GaMoNbSc (Cmm2, No. 35) | r2SCAN+SOC | D(E) averaged from about 0.4 eV below to about 0.4 eV above E$_F$: 0.655 states/eV per atom
BaGaPRh$_2$ (Fmm2, No. 42) | DFT-r2SCAN | calculated E$_{gap}$: 0.0 eV
GaAlS3 (Cc), +1.5% uniaxial strain along [001] | DFT-r2SCAN | distance from S to its farthest first-shell neighbor: 2.337 Å | average lateral strain: -0.389 %
AuGeHf$_4$N$_2$ (P-6m2, No. 187) | LAK | calculated E$_{gap}$: 0.0 eV
Zn2SeTe (P-4m2), +1.5% uniaxial strain along [001] | DFT-HSE06 | calculated E$_{gap}$: 1.9 eV [experimental value: unstrained ZnSe0.5Te0.5 (alloy, F-43m): band gap = 2.3 eV]
Cl$_6$K$_2$LaRb (R3, No. 146) | DFT-r2SCAN | volumetric mass density: 2.372 g/cm3 | mean NN distance: 2.909 Å | lattice parameter a: 7.835 Å | unit cell dimension c: 20.35 Å | average Cl-site bond length (4 nearest neighbors): 3.104 Å
sodium antimony disulfide (C2/c, No. 15), with the lattice vectors of NaAsS$_2$ | DFT-PBEsol | mean NN distance: 2.569 Å | average Sb-site bond length (2 nearest neighbors): 2.492 Å
HfAuIn (F-43m) | DFT-r2SCAN | conduction-band effective mass: 0.36 m₀
Al$_2$LaMgPt$_2$ (P-3m1, No. 164) | DFT-r2SCAN | V/N: 20 A^3/atom
CuMg$_2$Sn (P4/mmm, No. 123) | DFT-HSE06 (remark: doubtful: it relaxed to a cell whose proportions differ from the given one's by over 8%; without LO-TO splitting) | top zone-centre optical mode: 265 cm-1
AlAsGaIn$_2$Sb$_3$ (P1, No. 1), (001) in-plane biaxial strain of -2% | PBEsol0 | energy difference ΔE with respect to the unstrained lattice: 6.612 meV per atom | mean in-plane stress σ$_∥$ (positive = tensile): -1.852 GPa
Cu$_2$InO$_4$Sc (C2/m, No. 12) | DFT-PBEsol | formation energy: -1.8 eV per atom
27R-silicon carbide, under uniaxial strain of +3% in the [1-100] direction, other dimensions fixed | r2SCAN0 | calculated lowest direct band-gap energy E$_{dir}$: 5.162 eV [experimental value: unstrained SiC (cubic, F-43m): smallest direct gap = 6.0 eV (300 K)]
BBa$_3$N$_3$ (P4/mmm, No. 123) | r2SCAN0 | calculated E$_{gap}$: 2.2 eV
orthorhombic barium indate, (001) in-plane biaxial strain of -1% | MS-B86bl | calculated lowest direct band-gap energy E$_{dir}$: 1.178 eV [experimental value: Ba2In2O5 (Ima2): optical gap = 2.94 eV (at an unstated temperature, by diffuse reflectance spectroscopy, on a polycrystal)]
Al$_5$As$_2$BiSe$_3$ (Pmm2, No. 25) | PBEsol+D3(BJ) | mixing energy relative to Al$_5$As$_3$Se$_3$ and Al$_5$Bi$_3$Se$_3$ in the Pmm2 structure: 12.76 meV per atom
xenotime-type gadolinium arsenate | PBEsol+U+SOC | magnetic moment: 1.2 μB per atom
B$_2$Nb$_4$PSn (P-6m2, No. 187) | SevenNet-l3i5 (machine-learned potential) (remark: without LO-TO splitting) | top zone-centre optical mode: 569 cm-1
Al$_3$CuFe$_2$ (P4/mmm, No. 123), uniaxially strained by +1.5% along [110] | WC | D(E) averaged from about 0.2 eV below to about 0.2 eV above E$_F$: 0.813 states/eV per atom | spin polarisation near the Fermi level: -17.83 % | maximum local spin moment: 0.111 μ_B
MoAlSb (I4mm) | r2SCAN+D3(BJ)+SOC | V/N: 17 A^3/atom
Rb2KTcO4 (I-4), at 2.5 GPa | PET-OMat-S (machine-learned potential) | V/N: 20 A^3/atom
Zn4SSe3 (I-42m), +2% uniaxial strain along [001] | Stillinger-Weber (force field) | V/N: 22 A^3/atom
silver aluminum sulfide (P3m1, No. 156) | DFT-PBEsol | static dielectric constant ε$_0$: 20
hcp Ag (P63/mmc), -2% biaxial strain in the (11-20) plane | HSEsol | wavenumber of the lowest-lying optical phonon at the Brillouin zone centre (negative if imaginary): 77.26 cm-1
BaFeO$_6$Ru (P312, No. 149) | DFT (LDA) (remark: doubtful) | formation energy: -2.0 eV per atom
SrCaAg2Zn2Si4 (C222) | DFT-r2SCAN | wavenumber of the lowest-lying optical phonon at the Brillouin zone centre (negative if imaginary): 76.41 cm-1
GeHfTi (P4/nmm, No. 129) | MS0 | formation energy: -0.5 eV per atom
MgSc$_4$Sn$_4$Zn$_3$ (Imm2, No. 44) | PET-OMAD-S (machine-learned potential) | V/N: 20 A^3/atom
CsInO$_4$RbY (P2/m, No. 10) | DFT-r2SCAN | formation energy: -2.3 eV per atom
Y2Ge2O7 (C2/m), -1% biaxial strain in the (001) plane | GLLB-SC | calculated E$_{gap}$: 7.4 eV
F$_2$N$_2$Zn (C2/m, No. 12), 1 GPa | HSE06+D3(BJ) (remark: doubtful) | calculated E$_{gap}$: 7.4 eV
La3AuS6 (P-1), -3.6% biaxial strain in the (001) plane, other dimensions held | DFT-HSE06 | calculated lowest direct band-gap energy E$_{dir}$: 1.914 eV | energy difference ΔE with respect to the unstrained lattice: 36.20 meV per atom | mean in-plane stress σ$_∥$ (positive = tensile): -6.740 GPa